Calculated properties

Formula  Space group  System  expt.  Functional  Remark  Result
KBO2  R-3c  -  refractive index 1.526 (at 589 nm, middle principal value)  HSE06, on the structure from r2SCAN, of the electrons alone, at long wavelengths  -  Δn (HSE06) 0.102; refractive index n (HSE06) 1.506
CsScP2Se6(0001) surface  P312, no. 149  -  -  r2SCAN  -  specific surface energy 0.1 J/m^2
yttrium monoaluminate  Pnma, no. 62  -  electronic permittivity 3.677 (orthorhombic distorted perovskite (Pbnm), single crystal, along a, 300 K, spectroscopic ellipsometry)  r2SCAN  -  high-frequency dielectric constant ε∞ (r2SCAN) 3.84
TlCu2AsS4  Ama2  -  -  HSE06  -  theoretical VBM–CBM gap 2.0 eV
CuAsS2  R-3  -  -  r2SCAN+rVV10  -  theoretical density 4.18 g cm⁻³; E_hull (compound itself excluded from the hull) 109 meV/atom; crystal binding energy relative to isolated atoms 3.50 eV per atom
beryllium silicon nitride  P-42c, no. 112  -  -  a fit to the RPA's screening (on r2SCAN's bands)  -  inverse range of the dielectric screening 1.50 Å⁻¹
Mg8Se2S13  P1, no. 1  temperature: 300  -  Boltzmann equation in PET-MAD, on a structure that the potential relaxed and DFT didn't  -  direction-averaged lattice thermal conductivity at 300 K from the phonon BTE with a machine-learning interatomic potential 0.94 W/mK; lattice contribution to the thermal conductivity at 300 K, maximum over all directions (Boltzmann transport, machine-learnt potential) 0.97 W/mK; MLIP-BTE phonon thermal conductivity at 300 K, minimised over all directions 0.91 W/mK; anisotropy factor κ_lat(max)/κ_lat(min) at T = 300 K from the BTE with MLIP force constants 1.06; isotopically pure mean κL at 300 K (MLIP, BTE) 0.94 W/mK; mode-averaged relative phonon linewidth ⟨Γ/ω⟩ (MLFF + BTE, 300 K) 6.68 %
gallium orthoniobate(010) surface  C2/m, no. 12  -  -  r2SCAN+rVV10  -  specific surface energy 1.1 J/m^2
MgSc2TiN4  P4/mmm, no. 123  -  -  r2SCAN  the magnetic order is undecided  largest atomic magnetic moment 0.06 μ_B; magnetization 0.01 T; absolute value of the spin polarization at EF 48 %
zinc-blende germanium carbide  -  spin polarization neglected  -  r2SCAN  -  theoretical VBM–CBM gap 1.9 eV
LiMg8Cu8Sn4Ge4  F-43m  -  -  r2SCAN+rVV10  -  width of the transparency window above the lowest plasmon 0.00 eV; width of the spectral range with hyperbolic behavior 0.00 eV; C* value in CIELAB colour space 37; L* colour parameter 53; CIELAB a* 18; CIE 1976 colour parameter b* -33
Ac4As3  Pm-3m  -  -  r2SCAN+rVV10  -  ΔHf -1.4 eV per atom
BaWRe2N6  Amm2, no. 38  -  -  phonons alone in r2SCAN, at 300 K  -  electronic mean free path ℓ at T = 300 K calculated with r²SCAN 2.0 nm
KMg2ScSe2S2  P-3m1, no. 164  -  -  HSE06  -  theoretical VBM–CBM gap 2.4 eV
Na2Zn15Al2  R-3m, no. 166  -  -  PBEsol  -  theoretical VBM–CBM gap 0.0 eV
HfMoO4  C2/m, no. 12  -  -  r2SCAN+U  -  ΔHf -2.9 eV per atom
La2ZnO2  I4/mmm, no. 139  -  -  r2SCAN  -  minimum eigenvalue of the electron-phonon resistivity tensor ρe-ph at 300 K 47.73 uOhm cm
CuCdGe3As5  Cc, no. 9  -  -  r2SCAN+rVV10  -  cell volume per atom 23 Å3/atom
Zr2O3S  P4/nmm, no. 129  -  -  HSE06  -  theoretical VBM–CBM gap 2.7 eV
NaPd3HgPb4(0001) surface  P6/mmm, no. 191  -  -  r2SCAN  -  E_vac − EF 3.4 eV
VCr3Si  R3m  -  -  r2SCAN  -  theoretical density 6.31 g cm⁻³; E_hull (compound itself excluded from the hull) 13 meV/atom; crystal binding energy relative to isolated atoms 4.22 eV per atom
K5MnZrTaO5F6  P4/nmm, no. 129  -  -  PBEsol+U  -  electronic dielectric constant 3.09; min. optical phonon freq. -86 1/cm; wavenumber of the highest vibrational mode at the Brillouin zone center with TO–LO splitting 860 1/cm; largest principal component of the Born dynamical charge on zirconium 7.12 e; maximum refractive index n over all polarization directions 1.82
Sc11Nb3O24  P1, no. 1  -  -  r2SCAN  -  B0 182 GPa
Mg2AlTaN4  Pmn21, no. 31  -  -  r2SCAN  -  B0 151 GPa